{"compound": "C54 TiGe2", "space_group": "Fddd", "method": "r²SCAN", "volume [Å³ per atom]": 15.8, "experiment": "volume = 15.97 Å³/atom (diffraction)"}
{"compound": "zinc-blende CdTe", "space_group": "F-43m", "system": "+3% uniaxial strain along [001]", "method": "Stillinger-Weber (force field)", "volume [Å³ per atom]": 34.8, "experiment": "unstrained CdTe (F-43m): volume = 34.01 Å³/atom (diffraction)"}
{"compound": "LiN3", "space_group": "C2/m, monoclinic", "method": "GGA-PBEsol", "volume [Å³ per atom]": 10.6}
{"compound": "Cr2Tl", "space_group": "I4/mmm, tetragonal", "method": "optB86b-vdW", "volume [Å³ per atom]": 14.9}
{"compound": "Cl4Li2Pb", "space_group": "C2/m, monoclinic", "method": "GGA-PBEsol", "volume [Å³ per atom]": 25.5}
{"compound": "Hf2TaWSi2", "space_group": "P-4m2", "method": "GGA-PBEsol", "volume [Å³ per atom]": 16.9}
{"compound": "Ba2ZrPbO6", "space_group": "I4/m", "method": "GGA-PBEsol", "volume [Å³ per atom]": 15.0}
{"compound": "AlHfIrSr", "space_group": "F-43m, cubic", "method": "OFR2", "volume [Å³ per atom]": 18.8}
{"compound": "Au", "space_group": "Fm-3m", "system": "+1.5% uniaxial strain along [111]", "method": "optB86b-vdW", "remark": "doubtful: the k-mesh, or the interpolation on it, may be too coarse", "volume [Å³ per atom]": 17.5, "experiment": "unstrained Au (Fm-3m): volume = 16.88 Å³/atom (293 K, diffraction)"}
{"compound": "Mg3Se4Zn", "space_group": "R-3m, rhombohedral", "system": "pressure: 7.5 GPa", "method": "PET-OMat-S (machine-learned potential)", "volume [Å³ per atom]": 18.6}
{"compound": "MgHgS2", "space_group": "P-4m2", "method": "GGA-PBEsol", "volume [Å³ per atom]": 23.9}
{"compound": "LaNb2O8Sc", "space_group": "I-4, tetragonal", "method": "r²SCAN+D3(BJ)-ATM", "volume [Å³ per atom]": 12.4}
{"compound": "NbNiPt", "space_group": "C2/c", "system": "+3% biaxial strain in the (001) plane", "method": "PET-MAD-S 1.6 (machine-learned potential)", "volume [Å³ per atom]": 14.9}
{"compound": "Cu2Mg3NiY6", "space_group": "Cmmm, orthorhombic", "system": "under biaxial strain of +0.5% in the (010) plane", "method": "r²SCAN+rVV10", "volume [Å³ per atom]": 24.0}
{"compound": "rock-salt InN", "space_group": "Fm-3m", "method": "GGA-PBEsol", "volume [Å³ per atom]": 12.6, "experiment": "InN (P63mc): volume = 15.39 Å³/atom (diffraction)"}
{"compound": "Cd2Se3Zn", "space_group": "P3m1, trigonal", "method": "OFR2", "volume [Å³ per atom]": 26.2}
{"compound": "Ga2SiSnSr3", "space_group": "Imm2, orthorhombic", "method": "vdW-DF3-opt2", "volume [Å³ per atom]": 28.3}
{"compound": "SnGe3RuP4", "space_group": "P1", "method": "GGA-PBEsol", "volume [Å³ per atom]": 18.8}
{"compound": "AlGaN2", "space_group": "P3m1, trigonal", "method": "LDA", "volume [Å³ per atom]": 10.7}
{"compound": "CuOSeY", "space_group": "P4/nmm, tetragonal", "system": "pressure: 2.5 GPa", "method": "r²SCAN+rVV10", "volume [Å³ per atom]": 15.7}
{"compound": "YAgTe2", "space_group": "P-421m", "method": "GGA-PBEsol", "volume [Å³ per atom]": 28.2}
{"compound": "VP2", "space_group": "C2/m", "system": "-0.8% uniaxial strain along [001]", "method": "r²SCAN", "volume [Å³ per atom]": 13.6}
{"compound": "Se2Si", "space_group": "P-3m1, trigonal", "method": "SevenNet-0+D3(BJ) (machine-learned potential)", "volume [Å³ per atom]": 21.8, "experiment": "Se2Si (Ibam): volume = 28.25 Å³/atom (diffraction)"}
{"compound": "AgAu3Sc2", "space_group": "P4mm, tetragonal", "method": "PET-OMat-S (machine-learned potential)", "volume [Å³ per atom]": 18.8}